{"formula": "SrO₂", "sg": "I4₁/amd", "xc": "DFT (PBEsol)", "cell volume per atom [Å³ per atom]": 19, "lab value": "SrO2 (I4/mmm): volume 13.76 Å³/atom (diffraction)"}
{"formula": "Mo₂Ni₃Ag₃", "sg": "Pm", "xc": "DFT (PBE)", "cell volume per atom [Å³ per atom]": 15}
{"formula": "TiNb3Co8", "sg": "P-4m2", "case": "-1% biaxial strain in the (001) plane", "xc": "MACE-MPA-0 (machine-learned potential)", "cell volume per atom [Å³ per atom]": 13}
{"formula": "Cd4Se2STe", "sg": "Pmm2", "case": "+1.5% uniaxial strain along [100]", "xc": "PET-OMAD-S (machine-learned potential)", "cell volume per atom [Å³ per atom]": 29}
{"formula": "gray tin (Sn)", "case": "at 4 GPa", "xc": "GFN1-xTB (tight binding)", "cell volume per atom [Å³ per atom]": 32, "lab value": "Sn (Fd-3m) at ambient pressure: volume 34.19 Å³/atom (diffraction)"}
{"formula": "HfTi₃O₈", "sg": "C222", "xc": "DFT (PBE)", "cell volume per atom [Å³ per atom]": 12}
{"formula": "Be₅ZnO₆", "sg": "Cm", "case": "(001) biaxial strain, ε = -1%", "xc": "SevenNet-0+D3(BJ) (machine-learned potential)", "cell volume per atom [Å³ per atom]": 8}
{"formula": "Ge₃C", "sg": "P-4m2", "xc": "r2SCAN meta-GGA", "cell volume per atom [Å³ per atom]": 17}